{"formula": "La4SbTe7", "sg": "P-4m2", "case": "neutral missing Te atom (site 5 of 5), 24-atom cell", "xc": "PBEsol", "density of states within about 0.4 eV of the Fermi energy [states/eV per atom]": 0.329}
{"formula": "Bi2HgSn2(100)", "sg": "P-1", "case": "4.4 Å film", "xc": "HSE06", "electron work function [eV]": 4.1}
{"formula": "CaNi2Ga2", "sg": "I4/mmm", "xc": "MACE-MPA-0 (machine-learned potential)", "remark": "without LO-TO splitting", "ω_max(Γ) [cm-1]": 195}
{"formula": "AlSb", "sg": "F-43m", "case": "Hg substituting for Al, 1 in 27", "xc": "r2SCAN", "ΔE_sub [eV]": 1.3}
{"formula": "Si2CGe", "sg": "Pmm2", "case": "Sn on the Si site (site 6 of 6), 1 in 24", "xc": "r²SCAN-L", "remark": "doubtful: it includes the strain energy of another functional's geometry", "ΔE_sub [eV]": 1.4}
{"formula": "CaMg4Pd2", "sg": "P42/mnm", "case": "Al substituting for Mg, 1 in 16", "xc": "optB88-vdW", "remark": "doubtful: it includes the strain energy of another functional's geometry", "ΔE_sub [eV]": -0.4}
{"formula": "Ti3Sb", "sg": "Pm-3n", "case": "Ga substituting for Sb, 12.5% Ga", "xc": "PBEsol", "density of states within about 0.4 eV of the Fermi energy [states/eV per atom]": 1.461}
{"formula": "ordered AlP0.2Sb0.8", "sg": "R3m", "xc": "r²SCAN+D4+SOC", "remark": "doubtful: it includes the strain energy of another functional's geometry", "E_form [eV atom⁻¹]": -0.3}
{"formula": "Ge3SiC", "sg": "Cm", "xc": "MACE-MPA-0 (machine-learned potential)", "remark": "without LO-TO splitting", "ω_max(Γ) [cm-1]": 558}
{"formula": "Zr2TaSe6", "sg": "P-1", "case": "As substituting for Se (next to 2 Ta and 1 Zr), 1 in 24", "xc": "PET-OMat-S (machine-learned potential)", "remark": "doubtful: it includes the strain energy of another functional's geometry", "ΔE_sub [eV]": 1.2}
{"formula": "WNb2Si3C6", "sg": "P3m1", "xc": "HSE06", "density of states within about 0.4 eV of the Fermi energy [states/eV per atom]": 0.209}
{"formula": "HgCdMg2Se4(11-20)", "sg": "P3m1", "case": "4.3 Å film", "xc": "HSE06", "mean nearest-neighbor separation [Å]": 2.528, "film thickness measured between the outermost atomic centers [Å]": 2.688, "smallest interatomic separation [Å]": 2.498}
{"formula": "Cu3Nb2O8", "sg": "P-1", "case": "Lu substituting for Nb, 1 in 4", "xc": "PBEsol+U", "remark": "not the ground state; doubtful", "net spin magnetisation per cell [Bohr magnetons]": 2, "maximum local spin moment [Bohr magnetons]": 0.677}
{"formula": "SnAuNiSb", "sg": "P3m1", "case": "Ga on the Sn site, 1 in 9", "xc": "r2SCAN", "unit-cell parameter a [Å]": 4.118, "cell length c [Å]": 5.351, "doped-site bond distance d_avg, averaged over the 6 nearest neighbours [Å]": 2.646, "per-atom volume change ΔV/V0 [%]": -1.104}
{"formula": "double perovskite strontium aluminum tantalate", "sg": "Fm-3m", "case": "vanadium on the Al site, 1 in 4", "xc": "r2SCAN", "net spin magnetisation per cell [Bohr magnetons]": 2, "maximum local spin moment [Bohr magnetons]": 1.477}
{"formula": "MoNb4CN4", "sg": "P3m1", "case": "neutral missing Nb atom (site 4 of 4), 40-atom cell, from the pure elements", "xc": "PBEsol", "defect formation enthalpy ΔHf [eV]": 3.9}
{"formula": "CuCoTi2", "sg": "Fm-3m", "case": "Cd on the Cu site, 1 in 8", "xc": "HSE06", "density of states within about 0.4 eV of the Fermi energy [states/eV per atom]": 0.643}
{"formula": "Rb2HOCl", "sg": "P21/m", "case": "(010) surface, 8.8 Å film", "xc": "sX-LDA", "E_vac − E_VBM [eV]": 6.1}
{"formula": "half-Heusler IrTaGe(110)", "case": "6.3 Å film", "xc": "r2SCAN", "calculated band gap [eV]": 0.0, "lab value": "bulk IrTaGe (cubic half-Heusler (LiAlSi-type), F-43m): band gap 1.64 eV (ceramic, 300 K, UV-vis diffuse reflectance)"}
{"formula": "Ga3AlCu2Pt8La2", "sg": "Pm", "xc": "PBEsol", "density of states within about 0.4 eV of the Fermi energy [states/eV per atom]": 0.422, "E_mix (ref. LaPt4CuAl2 and LaPt4CuGa2, both R-3m) [meV per atom]": -0.607}
{"formula": "AlCo2Ta2Sb(110)", "sg": "I-42d", "case": "6.1 Å film", "xc": "PBEsol", "specific surface energy [J/m^2]": 2.5}
{"formula": "Cu3Al4", "sg": "R-3m", "case": "Sn substituting for Al (next to 6 Al and 6 Cu), 6.25% Sn", "xc": "PBEsol", "density of states within about 0.4 eV of the Fermi energy [states/eV per atom]": 0.319}
{"formula": "Zn4Cd4S5Te3", "sg": "P3m1", "case": "neutral missing Zn atom (next to 3 S and 1 Te), 48-atom cell", "xc": "PBEsol", "remark": "doubtful: the moment doesn't fit the electron count, so bands are partly filled on this k-mesh", "net spin magnetisation per cell [Bohr magnetons]": 1.105, "maximum local spin moment [Bohr magnetons]": 0.133}
{"formula": "LiAuS2", "sg": "C2/m", "case": "P substituting for S, 5.56% P", "xc": "PBEsol", "remark": "doubtful", "unit-cell parameter a [Å]": 7.732}
{"formula": "Sn3Pt12Ti", "sg": "P4/mmm", "case": "In on the Sn site (site 1 of 2), 1 in 6", "xc": "r2SCAN", "ΔE_sub [eV]": -0.4}
{"formula": "Sc2Zr2BiAs", "sg": "I4mm", "case": "neutral Bi vacancy, 30-atom cell", "xc": "r2SCAN", "density of states within about 0.4 eV of the Fermi energy [states/eV per atom]": 0.928}
{"formula": "ordered In0.5Al0.5Sb", "sg": "R3m", "case": "Cd on the Al site, under -1% of biaxial strain in the (0001) plane ({111} on the underlying cubic axes), 25% Cd", "xc": "PBEsol", "unit-cell parameter a [Å]": 4.440, "cell length c [Å]": 22.39, "doped-site bond distance d_avg, averaged over the 4 nearest neighbours [Å]": 2.745, "per-atom volume change ΔV/V0 [%]": 1.330}
{"formula": "SrAc2S2H4", "sg": "I4/mmm", "xc": "r²SCAN+SOC", "V/N [A^3/atom]": 19}
{"formula": "KInBr3", "sg": "P-3", "case": "Rb substituting for K (9-fold site), 1 in 8", "xc": "PET-OMat-S+D3(BJ) (machine-learned potential)", "ΔE_sub [eV]": -0.1}
{"formula": "Y6NiBr10", "sg": "P-1", "xc": "HSE06", "unit-cell parameter a [Å]": 7.301, "unit-cell parameter b [Å]": 9.094, "cell length c [Å]": 9.135, "crystallographic density Dx [g/cc]": 4.219, "mean nearest-neighbor separation [Å]": 2.781, "smallest interatomic separation [Å]": 2.600}
{"formula": "Al7As5Sb2", "sg": "R3m", "xc": "r2SCAN", "unit-cell parameter a [Å]": 4.115, "cell length c [Å]": 70.71}
{"formula": "GeSi3C3Sn", "sg": "P1", "case": "As on the C site (site 6 of 6), 1 in 12", "xc": "HISS", "density of states within about 0.4 eV of the Fermi energy [states/eV per atom]": 0.100}